Calculated properties

thortveitite (Sc2Si2O7) (space group C2/m, no. 12); r²SCAN; lattice constant a 6.524 Å; lattice constant b 8.520 Å; lattice constant c 4.694 Å [measured: a = 6.505, b = 8.501, c = 4.68 Å (295 K, powder X-ray diffraction, on the paper's own axes)]
C6 Nb1 Ti5 (space group P2/m, no. 10), N_C defect (site 2 of 4), site fraction 1/24; MACE-MPA-0 (machine-learned potential); substitution energy -1.86 eV
SrCaCo4N4 (space group I422); GGA-PBEsol; highest zone-centre vibration of the computed cell 989.5 cm⁻¹
Y5Ru2Au (space group Fmmm), Ni substituting for Au, 1 in 4; r²SCAN; lattice constant a 10.63 Å; lattice constant b 10.68 Å; lattice constant c 13.58 Å; mean distance from the doped site to its 10 nearest neighbours 3.203 Å; change in volume per atom -0.712 %
Br1 Cd1 I5 In1 Rb1 (space group P1, no. 1); r²SCAN; mean distance from I to its 2 nearest neighbours 2.967 Å
Sc2VFeO6 (space group P21/c); GGA-PBEsol (remark: doubtful); net moment 0.30 μB per atom
Al4 As8 Ga1 In3 (space group Pm, no. 6), neutral v_Al defect (site 1 of 4), supercell of 32 atoms; PBEsol+SOC (remark: doubtful); net spin moment of the cell 1.067 μB
La1 Pt3 Rh2 (space group Cmmm, no. 65); HSE; volume 17.9 Å³ per atom
Ni6 Ta7 (space group R-3m, no. 166); MACE-MPA-0 (machine-learned potential); bulk modulus 216 GPa
ordered KTe0.5S1.5 (space group P2_1/c, no. 14), Nb_Te defect, site fraction 1/4; r²SCAN; lattice constant a 6.472 Å; lattice constant b 8.786 Å; lattice constant c 14.61 Å; mean distance from the doped site to its 3 nearest neighbours 2.279 Å; change in volume per atom -2.958 %
RbCrSe2 (space group R-3m); GGA-PBEsol; net moment 0.75 μB per atom
Bi3 Ge2 Sb1 Te8 (space group P1, no. 1); r2SCAN+rVV10; lattice constant a 4.312 Å; lattice constant b 7.484 Å; lattice constant c 14.17 Å